DFT-HSE06 gives rhombohedral Na3Li(SO4)2·6H2O [#161] a compression modulus of 31 GPa. HSEsol predicts that columbite Nb2CoO6 has a magnetic moment of 0.33 Bohr magnetons per atom. vdW-DF3-opt2, Reuss's bound, as under hydrostatic pressure predicts that α-quartz-type GaAsO4 [#152] has a compression modulus of 36 GPa. SCAN gives NiAs-type SnPt [#194] an E_f of -0.68 eV atom⁻¹. In experiments on SnPt (P63/mmc), the formation enthalpy is -117.2 kJ/mol, or -0.6071 eV/atom (298 K, direct calorimetry).